DFT results

PBE+D3 gives NaSb in P4/mmm an average volume per atom of 25.1 Å^3/atom. Experiment gives NaSb (P21/c) a volume of 29.80 Å³/atom (diffraction). DFT-PBE gives wurtzite CuH ((10-10)-plane biaxial strain: -2%) an average volume per atom of 7.8 Å^3/atom. Experimentally, unstrained CuH (P63mc) has a volume of 8.36 Å³/atom (diffraction). DFT-PBE gives Ba2ScTaO6 in Amm2 an average volume per atom of 14.5 Å^3/atom. PET-OMAD-S (machine-learned potential) predicts that SnBi2S2Te2 in I-4m2 has an average volume per atom of 28.6 Å^3/atom.